Within LDA, tetragonal Ni5Pt3 (No. 123) is found to have a N(E) within ~0.2 eV of E_F of 1.727 states/eV per atom, a spin polarisation of the electronic states near the Fermi level of -50.54 % and a maximum site-projected spin moment of 0.654 μB.
tetragonal O4V2Zn (+3% biaxial strain in the (100) plane) was studied in r2SCAN, where its net magnetic moment μ equals 0.00 μB/atom.
Within r2SCAN, Ti2W2Co2NiPt (Cmmm) (+0.5% biaxial strain in the (001) plane) is found to have a maximum distance from Pt to its first-shell neighbors of 2.799 Å and a lattice strain perpendicular to the (001) planes of -0.686 %.
monoclinic Cs2NiRhS4 (No. 13) (-3% uniaxial strain along [010]) was studied in HSE12, where its mean atomic volume equals 21.9 Å³/atom.
Os2CoGe (F-43m) was studied in LDA, where its net magnetic moment μ equals 0.38 μB/atom.
Within r2SCAN, Sr2Bi2S7 (Imma) is found to have a mean atomic volume of 26.7 Å³/atom.
Within optB88-vdW, Cd3CaO4 (Cmmm) (+0.5% biaxial strain in the (001) plane) is found to have a calculated E_g (direct) of 0.221 eV.
Within GLLB-SC, monoclinic Be2Br3I (No. 8) (remark: doubtful) is found to have a direction-averaged hole mass m_h (harmonic mean) of 3.590 m_0.
rhombohedral PbRh4Sc2Zn (No. 166) was studied in LDA (remark: doubtful: it includes the strain energy of another functional's geometry), where its E_f equals -0.72 eV/atom.
tetragonal Fe2Ni3PtRe4 (No. 99) was studied in LDA, where its net magnetic moment μ equals 0.40 μB/atom.
As measured, PtS (P42/mmc) has a volume of 18.36 Å³/atom (diffraction). Within r2SCAN, PtS (Fm-3m) is found to have a mean atomic volume of 15.8 Å³/atom.
rhombohedral Pb7Se3Te4 (No. 166) (R-3m order with 43% unlike pairs) was studied in PBEsol, where its effective mass of electrons equals 0.12 m_0.